{"compound": "C3Hf2Zr", "space_group": "#164", "method": "r²SCAN", "atomic volume [A^3/atom]": 12.7}
{"compound": "Al3VO6", "space_group": "R3", "method": "r2SCAN+U", "atomic volume [A^3/atom]": 8.9}
{"compound": "Ca2CdO4Sr", "space_group": "#166", "method": "r²SCAN", "atomic volume [A^3/atom]": 14.3}
{"compound": "MoSSe", "space_group": "#160", "method": "r2SCAN+D4", "atomic volume [A^3/atom]": 19.6}
{"compound": "Al8LuMn4", "space_group": "#139", "method": "r²SCAN", "atomic volume [A^3/atom]": 15.2}
{"compound": "AgScSe2", "space_group": "#164", "method": "r2SCANh", "atomic volume [A^3/atom]": 21.8}
{"compound": "F6PdZn", "space_group": "#148", "method": "rev-vdW-DF2", "atomic volume [A^3/atom]": 12.2, "experiment": "volume = 12.10 Å³/atom (diffraction)"}
{"compound": "GaO6Sc3", "space_group": "#148", "method": "r²SCAN", "atomic volume [A^3/atom]": 11.4}
{"compound": "perovskite InLaO3", "system": "no spin", "method": "r²SCAN", "atomic volume [A^3/atom]": 14.1, "experiment": "InLaO3 (Pnma): volume = 13.97 Å³/atom (295 K, diffraction)"}
{"compound": "CuS8Sn4", "space_group": "#216", "method": "r²SCAN", "atomic volume [A^3/atom]": 22.2}
{"compound": "AlGaSnTe", "space_group": "#9", "method": "r2SCAN+rVV10", "atomic volume [A^3/atom]": 29.8}
{"compound": "GaO3Si", "space_group": "#162", "method": "r2SCAN0", "atomic volume [A^3/atom]": 11.2}
{"compound": "GaGeMnO5", "space_group": "#58", "method": "r2SCAN+U", "atomic volume [A^3/atom]": 12.7}
{"compound": "Au4Mn", "space_group": "#87", "method": "r²SCAN", "atomic volume [A^3/atom]": 17.1}
{"compound": "CaCrO7P2", "space_group": "#2", "method": "r2SCAN+U", "atomic volume [A^3/atom]": 11.9, "experiment": "volume = 11.85 Å³/atom (diffraction)"}
{"compound": "BaCaCoN2", "space_group": "C2/m", "method": "r²SCAN", "atomic volume [A^3/atom]": 19.1}